Calculated properties

Formula & Symmetry & System & Method & Remark & Result & experimental value \\
\hline
Ga$_{2}$Sc$_{5}$N$_{7}$ & C2/m & - & DFT (PBEsol) & - & direction-averaged hole mass m$_{h}$ (harmonic mean) 0.428 m0; modulus of rigidity (Hill average) 138.3 GPa; aggregate Young's modulus Y (VRH) 340.3 GPa; Poisson's ratio (Voigt–Reuss–Hill average) 0.230; longitudinal wave speed c$_{L}$ in a polycrystal 8.787 km/s & - \\
Al$_{2}$Zn$_{4}$Sc$_{3}$ & C2/m & (0 1 0) face, d$_{slab}$ = 6.5 Å & PET-OMAD-S (machine-learned potential) & - & specific surface energy 1.5 J m-2 & - \\
Sn$_{2}$MnO$_{2}$Cl$_{2}$ & C2/m & sheet, 1L & DFT-LDA & not the ground state & VBM depth below vacuum 4.9 eV & - \\
Ge$_{3}$AsP$_{2}$ & C2/m & sheet, 1L & DFT-LDA & - & E$_{vac}$ − E$_{CBM}$ 3.9 eV & - \\
Ga$_{2}$InTeSSe & Cm & - & HSE06+D3(BJ) & - & calculated bandgap 1.5 eV & - \\
wurtzite CdTe & P63mc & - & HSE06 hybrid DFT & - & calculated widest gap in the density of states around E$_{F}$ 1.609 eV; calculated energy of the lowest unoccupied state relative to the highest occupied state 1.609 eV & CdTe (P63mc): band gap 1.47 eV (film, UV-Vis absorption) \\
In$_{5}$N$_{2}$As$_{2}$Sb & R3m & (11$\bar{2}$0) face, d$_{slab}$ = 6.0 Å & r2SCAN meta-GGA & - & average distance from each atom to its closest neighbor 2.349 Å; distance between the top and bottom atomic planes of the slab 5.321 Å; minimum distance between any two atoms 2.081 Å & - \\
Fe$_{5}$Si & Cmmm & (0 1 0) face, d$_{slab}$ = 17.7 Å & HSE06 hybrid DFT & - & magnetic moment 2.2 μ_B/atom & - \\
Al$_{2}$Zn$_{3}$Mg$_{2}$ & - & (010) film, roughly 10 angstroms thick, using the ordered phase's crystallographic axes, outermost magnesium atoms replaced by cadmium & r2SCAN meta-GGA & - & mean density of states in a window of roughly ±0.2 eV centred on E$_{F}$ 0.418 states/eV per atom & - \\
ordered Ta$_{0.5}$Nb$_{0.5}$WRu$_{2}$Co$_{4}$ & I4mm & - & DFT (PBEsol) & - & mean density of states in a window of roughly ±0.4 eV centred on E$_{F}$ 0.929 states/eV per atom; alloy formation enthalpy from the P4mm parent compounds TaWRu$_{2}$Co$_{4}$ and NbWRu$_{2}$Co$_{4}$ 0.033 meV per atom & - \\
CuPt$_{3}$Pd$_{3}$Co$_{4}$Fe & Pm & - & HSE06 hybrid DFT & doubtful: the cell isn't fully relaxed & magnetic moment 1.2 μ_B/atom & - \\
post-perovskite magnesium metagermanate & Cmcm & Au at the Ge position ($\mathrm{Au_{Ge}}$), 1/6 substitution & DFT (PBEsol) & doubtful: the moment doesn't fit the electron count, so bands are partly filled on this k-mesh & total spin moment m$_{s}$ of the cell 0.875 μ_B; max. atomic spin moment m$_{s}$ 0.324 μ_B & - \\
1T-titanium(IV) telluride & - & Zr at the Ti position ($\mathrm{Zr_{Ti}}$), 1/9 substitution & r2SCAN+D3(BJ) & - & mean density of states in a window of roughly ±0.4 eV centred on E$_{F}$ 0.446 states/eV per atom & - \\
In7GaSe8 & R3m & - & rVV10 & - & volume per atom 30 Å³ per atom & - \\
Fe$_{4}$Mn$_{3}$ & R3 & Ru at the Fe position ($\mathrm{Ru_{Fe}}$) (site 2 of 2), 1/20 substitution & r2SCAN+rVV10 & doubtful: the cells may differ in a second way, such as a distortion that only some of them made, so their differences needn't come from the stated change & energy of substitution -2.8 eV & - \\
InCuAu$_{3}$ & P2$_{1}$/c & (0 0 1) face, d$_{slab}$ = 16.6 Å & HISS & - & calculated bandgap 0.0 eV & - \\